Calculations on indium(III) iodate (In(IO3)3) (space group R-3) (NM calculation) with DFT-r2SCAN yield a volume of 15.3 Å³/atom. In experiments on In(IO3)3 (R-3), the volume is 14.97 Å³/atom (293 K, diffraction).
With DFT-r2SCAN, we obtain for In3Ag8Sm5 (space group Pm-3m) a volume of 22.7 Å³/atom.